DFT results

In the lab, unstrained BeO (P63mc) shows an electronic permittivity of 3 (optical dielectric constant). wurtzite BeO (space group P63mc) (+3% uniaxial strain along [0001], other dimensions held) was studied in PBE, where its mean electronic dielectric constant ε_∞ equals 3.108.

B6AlSb7 (space group Cm) (-1.2% uniaxial strain along [100]) was studied in PET-OMAD-S+D3(BJ) (machine-learned potential), where its V/N equals 18.5 Å³ per atom.

Sr₂OI₂ (space group #65) was studied in SevenNet-0 (machine-learned potential), where its softest optical mode frequency at q = 0 (negative if unstable) equals 21.40 cm⁻¹.

Within rev-vdW-DF2, TaPtSe4 (space group P2/m) is found to have a formation enthalpy of -0.46 eV/atom.

Au₆NaRbS₄ (space group #8) was studied in HSE06@PBE, where its theoretical smallest valence-to-conduction band gap at the same k-point equals 2.034 eV.

Experimentally, ZnSe (F-43m) has a volume of 22.55 Å³/atom (diffraction). zinc-blende ZnSe (space group F-43m) was studied in MACE-MPA-0 (machine-learned potential), where its V/N equals 23.7 Å³ per atom.

Zn₆MnV (space group #123) (under biaxial strain of -1.6% in the (001) plane) was studied in PBEsol (remark: doubtful), where its a-axis length equals 3.712 Å, its lattice constant c equals 7.496 Å, its mass per unit volume equals 8.010 g/cm³, its average nearest-neighbor distance equals 2.620 Å, its smallest first-neighbour distance of manganese equals 2.619 Å and its longest Mn–neighbour distance in the first coordination sphere equals 2.625 Å.

cubic ZrPbO₃ was studied in PBEsol, where its formation enthalpy equals -2.48 eV/atom.

Within RPBE+D3, CuCdO₂ (space group #156) (under uniaxial strain of +2.4% in the [0001] direction) is found to have a net magnetization of 0.17 μB/atom.

VBO₃ (space group #167) (at the lattice parameters of AlBO₃) was studied in PBEsol, where its average nearest-neighbor distance equals 1.478 Å and its ⟨d⟩ from the V site to its 6 NNs equals 1.941 Å.

sinoite (Si₂N₂O) (under biaxial strain of +1.2% in the (001) plane) was studied in PBEsol, where its longest Si–neighbour distance in the first coordination sphere equals 1.744 Å and its lattice strain Δd/d_0 of the (001) planes equals -0.376 %.

Within PBE, Ti₂NbZrO₈ (space group #21) (under biaxial strain of +2.4% in the (010) plane) is found to have a ΔE vs. the undeformed cell of 10.88 meV/atom and an average of the two in-plane principal stresses (tension taken as positive) of 5.970 GPa.

Within PBE, ordered W₀.₂₅Mo₀.₇₅N (space group #164) (under biaxial strain of +1.5% in the (0001) plane) is found to have a density of electronic states g(E) within roughly 0.2 eV on either side of the Fermi level of 0.394 states/eV per atom, a ΔE vs. the undeformed cell of 8.908 meV/atom and an average of the two in-plane principal stresses (tension taken as positive) of 9.790 GPa.

Within PBEsol, Al₂FeLa₃O₉ (space group #65) (under biaxial strain of +3% in the (001) plane) (remark: doubtful) is found to have a ΔE vs. the undeformed cell of 21.05 meV/atom.

TiSSe (space group #156) was studied in PBE+D3(BJ), where its formation enthalpy equals -1.28 eV/atom.

SiC₃ (space group #44) (+3% axial strain along [100] at fixed cross-section) was studied in PBE+D3(BJ) (remark: doubtful), where its CBM effective mass equals 0.42 mₑ.

Within PBEsol, DyCeFe2Si2 (space group P4mm) (+0.5% biaxial strain in the (001) plane) is found to have a lattice strain Δd/d_0 of the (001) planes of -0.351 %.

Within r2SCAN, VTiO₄ (space group #31) is found to have a largest single-site spin moment (m_max) of 0.760 Bohr magnetons.

CuLaRbO₃ (space group #44) was studied in MACE-MPA-0 (machine-learned potential), where its V/N equals 16.0 Å³ per atom.

Measurements on PdH (Fm-3m) find a volume of 8.52 Å³/atom (diffraction). beta-PdH was studied in WC, where its V/N equals 8.5 Å³ per atom.

Within HSE06@PBE, ZnSiN2 (space group R-3m) is found to have a theoretical smallest valence-to-conduction band gap at the same k-point of 4.270 eV.

MgCdCu4O6 (space group Cm) was studied in PBE, where its theoretical bandgap equals 0.00 eV.

RuBiO₃ (space group #160) was studied in PBE, where its density of electronic states g(E) within roughly 0.2 eV on either side of the Fermi level equals 0.522 states/eV per atom, its spin polarization near the Fermi level equals -40.38 % and its largest single-site spin moment (m_max) equals 0.658 Bohr magnetons.

In2NiSn (space group P3m1) was studied in PBE, where its V/N equals 22.9 Å³ per atom.

Experiment gives unstrained ZnO (P63mc) a highest zone-centre phonon of 551.7 cm⁻¹ (single crystal, 10 K, inelastic neutron scattering). Within PBE, B1 ZnO (under +1.5% shear between [110] and [001]) (remark: without LO-TO splitting) is found to have a highest-frequency Γ mode without LO–TO splitting of 212 cm⁻¹.

Zn₂PbPSb (space group #99) (2 GPa) was studied in r2SCAN, where its V/N equals 24.5 Å³ per atom.

HfSi₃O₈ (space group #42) was studied in PBEsol, where its V/N equals 20.4 Å³ per atom.

Lu₄O₃Te₃ (space group #8) was studied in PBE, where its average first-shell bond length around the Te site equals 3.044 Å.

An ultrathin sheet of GeSb₂Te₄ was studied in LDA, where its IP equals 4.99 eV.

In the lab, ZnGeAs2 (I-42d) shows a formation enthalpy of -73.2 kJ/mol. ZnGeAs₂ (space group #160) was studied in SevenNet-0 (machine-learned potential), where its formation enthalpy equals -0.13 eV/atom.

cubic SnSrO₃ (space group #221) was studied in PBE, where its Voigt–Reuss–Hill shear modulus equals 88.13 GPa, its aggregate Young's modulus Y (VRH) equals 219.3 GPa, its elastic stiffness coefficient c11 equals 277.8 GPa, its elastic stiffness coefficient c12 equals 75.14 GPa and its elastic stiffness coefficient c44 equals 80.29 GPa.

Within PBEsol, a sheet of Bi3SbTe6 (+2% uniaxial strain along a shortest lattice vector, other dimensions held) is found to have an electron affinity of 4.60 eV.